Q: What does DFT-PBEsol give for NiPt2Co [P4/mmm]?
A: The magnetic moment is 0.87 Bohr magnetons per atom.

Task: estimate the DFT-HSE06 result for ScSbNi₂O₆ [#146] (remark: not the ground state).
Answer: magnetic moment 0.40 Bohr magnetons per atom

Q: What does DFT-PBEsol give for V₂Ag₃Au₅ [#38] (remark: doubtful)?
A: The magnetic moment is 0.01 Bohr magnetons per atom.

Task: estimate the r2SCAN-L result for ScCo [Pm-3m].
Answer: magnetic moment 0.11 Bohr magnetons per atom

Task: estimate the DFT-HSE06 result for Fr₂Mn₂BrCl₅ [#38] (uniaxial [100] strain of +0.8%) (remark: not the ground state).
Answer: magnetic moment 1.00 Bohr magnetons per atom

Q: What does LAK give for B2 CoFe ((111)-plane biaxial strain: -3%)?
A: The magnetic moment is 2.40 Bohr magnetons per atom.
When unstrained CoFe (CsCl type (B2), Pm-3m) is measured, the saturation moment per atom is 2.35 μB (atomically ordered).

Task: estimate the rev-vdW-DF2 result for MnRu₂Sb [#166].
Answer: magnetic moment 0.00 Bohr magnetons per atom

Q: What does DFT (LDA) give for MgCeSn [#139]?
A: The magnetic moment is 0.27 Bohr magnetons per atom.

Q: What does SCAN give for BaIrH₆ [#166]?
A: The magnetic moment is 0.12 Bohr magnetons per atom.

Q: What does DFT (LDA) give for Fe₂Co [#12]?
A: The magnetic moment is 2.24 Bohr magnetons per atom.

Q: What does DFT (LDA) give for MnFeNiGa [F-43m] (at 5 GPa)?
A: The magnetic moment is 1.00 Bohr magnetons per atom.
In the lab, MnFeNiGa (F-43m) at ambient pressure shows a saturation moment per atom of 0.8625 μB (5 K, SQUID magnetometry).

Task: estimate the PBEsol+SOC result for Cu₂SnSiO₆ [#25] (remark: not the ground state).
Answer: magnetic moment 0.20 Bohr magnetons per atom